{"compound": "monoclinic RbCuTe2", "space_group": "P2_1/c, monoclinic", "method": "HSE06 hybrid DFT", "calculated least direct gap [eV]": 1.27}
{"compound": "(0001) rhombohedral Fe4CoIn2 surface", "space_group": "R-3m, rhombohedral", "method": "r2SCAN meta-GGA", "surface energy [J/m2]": 1.14}
{"compound": "Hf4NbC5", "space_group": "R-3m", "system": "dilute F solute", "method": "DFT (PBEsol)", "heat of solution of F on C's site [eV]": -3.06, "heat of solution of F on C's site at saturation [eV]": 1.19, "change of volume by one atom of F on C's site [Å³]": 2.7}
{"compound": "α-NaVO2", "experiment": "NaVO2 (C2/m): ordered moment 0.98 μB (powder, for V)", "method": "r2SCAN+U", "remark": "the magnetic order is undecided", "largest atomic moment [μB]": 1.52, "magnetisation [T]": 0.00}
{"compound": "ZrPd6Au", "space_group": "P4/mmm", "method": "DFT (PBEsol)", "density [g/cm³]": 12.49, "energy above competing phases [meV/atom]": 1, "states at Fermi level [per eV per atom]": 0.63}
{"compound": "distorted infinite-layer CaFeO2", "method": "r2SCAN meta-GGA", "lowest optical vibration at Γ [cm⁻¹]": 93}
{"compound": "Cu2NiTeO6", "space_group": "I212121", "method": "r2SCAN+U", "energy of formation [eV/atom]": -1.05}
{"compound": "Zr6Ni7Al16", "space_group": "Fm-3m", "method": "r2SCAN meta-GGA", "energy of formation [eV/atom]": -0.68}
{"compound": "(110) orthorhombic Au3Pb2 surface", "space_group": "Fdd2, orthorhombic", "method": "r2SCAN+rVV10", "work function [eV]": 4.01}
{"compound": "beta-GaSe", "space_group": "P6_3/mmc, hexagonal", "experiment": "density 5.03 g/cm³ (hexagonal)", "method": "r2SCAN+D4", "density [g/cm³]": 5.00, "energy above competing phases [meV/atom]": -92}
{"compound": "orthorhombic BaSrCuSi", "space_group": "Amm2, orthorhombic", "method": "r2SCAN meta-GGA", "volume [Å³/atom]": 30.3}
{"compound": "TbHoCo4", "space_group": "F-43m", "method": "r2SCAN meta-GGA", "density [g/cm³]": 10.21, "energy above competing phases [meV/atom]": 34, "states at Fermi level [per eV per atom]": 1.03}
{"compound": "Nb4GaC2", "space_group": "Cmcm", "method": "DFT (PBEsol)", "bulk modulus [GPa]": 230}
{"compound": "(10-1) monoclinic Mg16Hf7NbO32 surface", "space_group": "C2/m, monoclinic", "method": "r2SCAN meta-GGA", "surface energy [J/m2]": 1.05}
{"compound": "(001) orthorhombic HfPd surface", "space_group": "Cmcm, orthorhombic", "method": "r2SCAN meta-GGA", "surface energy [J/m2]": 1.96}
{"compound": "orthorhombic Ca2Rh2As", "space_group": "Fdd2, orthorhombic", "method": "r2SCAN+rVV10", "elongation of the equilibrium shape": 1.05, "flatness of the equilibrium shape": 1.139, "share of the equilibrium shape on its main form of face [%]": 34, "mean surface energy of the equilibrium shape [J/m²]": 1.30, "formation energy of a 5 nm particle [eV per atom]": -0.601, "sphericity of the equilibrium shape": 0.96}
{"compound": "LaScTa2(PO4)4(SO4)2", "space_group": "P1", "method": "HSE06 hybrid DFT", "net moment [μB/atom]": 0.00}
{"compound": "monoclinic Ag2CdSnSe3S", "space_group": "Cm, monoclinic", "system": "H_{i}", "method": "r2SCAN+rVV10, against HSE06's band edges", "formation energy of interstitial H⁺ at the valence-band top [eV]": 0.62}
{"compound": "columbite-type ZnV2O6", "experiment": "ZnV2O6 (monoclinic ambient phase, C2/m): bulk modulus 129 GPa (300 K, high-pressure synchrotron powder XRD)", "method": "r2SCAN+U", "bulk modulus [GPa]": 162}
{"compound": "orthorhombic LaPrCr2O6", "space_group": "Pmc2_1, orthorhombic", "method": "r2SCAN+rVV10", "mean electron mass [m_e]": 1.04}
{"compound": "Co2Ta4Se13", "space_group": "C2/m", "system": "(40-3) surface, no spin", "method": "r2SCAN+rVV10", "surface energy [J/m2]": 0.27}
{"compound": "monoclinic In3AsSe3", "space_group": "Cm, monoclinic", "method": "a fit to the RPA's screening (on r2SCAN's bands)", "inverse range of the screening [Å⁻¹]": 1.15}
{"compound": "Cu2CdGeTe2S2", "space_group": "C2", "method": "HSE06 hybrid DFT", "calculated least direct gap [eV]": 1.10, "calculated band gap with spin-orbit coupling [eV]": 1.01}
{"compound": "hexagonal Sr3CoN3", "space_group": "P6_3/m, hexagonal", "method": "r2SCAN meta-GGA", "calculated band gap [eV]": 0.28}
{"compound": "MgSc2Te4", "space_group": "Fd-3m", "system": "(100) surface", "method": "r2SCAN+rVV10", "surface energy [J/m2]": 0.59}
{"compound": "orthorhombic MnMoN2", "space_group": "Pbcm, orthorhombic", "method": "r2SCAN meta-GGA", "energy of formation [eV/atom]": -0.64}
{"compound": "rhombohedral As2Te2S", "space_group": "R-3m, rhombohedral", "method": "a fit to the RPA's screening (on r2SCAN's bands)", "inverse range of the screening [Å⁻¹]": 1.22}
{"compound": "KScSe2", "space_group": "R-3m", "method": "r2SCAN meta-GGA", "net moment [μB/atom]": 0.00}
{"compound": "(01-12) rhombohedral TiSnS2 surface", "space_group": "R-3m, rhombohedral", "method": "r2SCAN meta-GGA", "surface energy [J/m2]": 0.42}
{"compound": "tetragonal KCuTe2", "space_group": "P4/nmm, tetragonal", "method": "r2SCAN+rVV10", "net moment [μB/atom]": 0.00}
{"compound": "orthorhombic Tl3AsSe4", "space_group": "Pnma, orthorhombic", "method": "HSE06 hybrid DFT", "calculated band gap [eV]": 1.33}
{"compound": "orthorhombic NiSi", "space_group": "Pnma, orthorhombic", "system": "single antimony impurity atom", "method": "r2SCAN meta-GGA", "heat of solution of Sb [eV]": 1.35, "heat of solution of Sb at saturation [eV]": 1.35, "change of volume by one atom of Sb [Å³]": 10.0, "excess of the heat at saturation over that from the element [eV]": 0.00}